DFT results

At the DFT (PBE) level, monoclinic Ba2Ti2N3F3 (Cm) (under biaxial strain of +1.6% in the (010) plane) shows a volume of 15.5 Å³ per atom. According to HSE03, rhombohedral In5PAs4 (R3m) has a calculated band gap of 0.37 eV. At the DFT-LDA level, trigonal GaBPSb (P3m1) shows a calculated smallest direct gap of 0.866 eV. According to optB88-vdW, trigonal GaAl2Sb2As (P3m1) has an energy of formation of -0.28 eV per atom. According to DFT (PBE), tetragonal Fe5Co2Ni3 (P4/mmm) has a net moment of 1.80 μB per atom. According to PET-OMat-S (machine-learned potential), PbZnTe2 (P63mc) (remark: without LO-TO splitting) has a top optical phonon of 162 cm⁻¹. At the DFT (PBEsol) level, rhombohedral PbZnSSe (R3m) shows an energy of formation of -0.46 eV per atom. At the MACE-MPA-0 (machine-learned potential) level, tetragonal CaPbTi2O6 (I4mm) (remark: without LO-TO splitting) shows a top optical phonon of 785 cm⁻¹. According to PBE+D3(BJ), beta-BiI (C2/m) (+2.4% biaxial strain in the (100) plane) has a mean electron mass of 0.13 electron masses. In the lab, BiI (C2/m) shows an electron mass of 0.15 m_e (2.6e+18 carriers per cm³, in the basal plane, Shubnikov-de Haas cyclotron mass). According to SevenNet-0 (machine-learned potential), rhombohedral In3Ga2P4As (R3m) (+0.75% [0001] uniaxial strain) has a volume of 24.8 Å³ per atom. According to DFT (PBEsol), orthorhombic Nb3WO8 (Cmmm) (6 GPa) has a density of states within about 0.4 eV of the Fermi level of 0.449 states/eV per atom. According to r2SCAN meta-GGA, cubic barium zirconate (initial space group Amm2) (remark: doubtful: it includes the strain energy of another functional's geometry) has an energy of formation of -3.60 eV per atom. In experiments on it, the formation enthalpy is -1779.5 kJ/mol (298 K).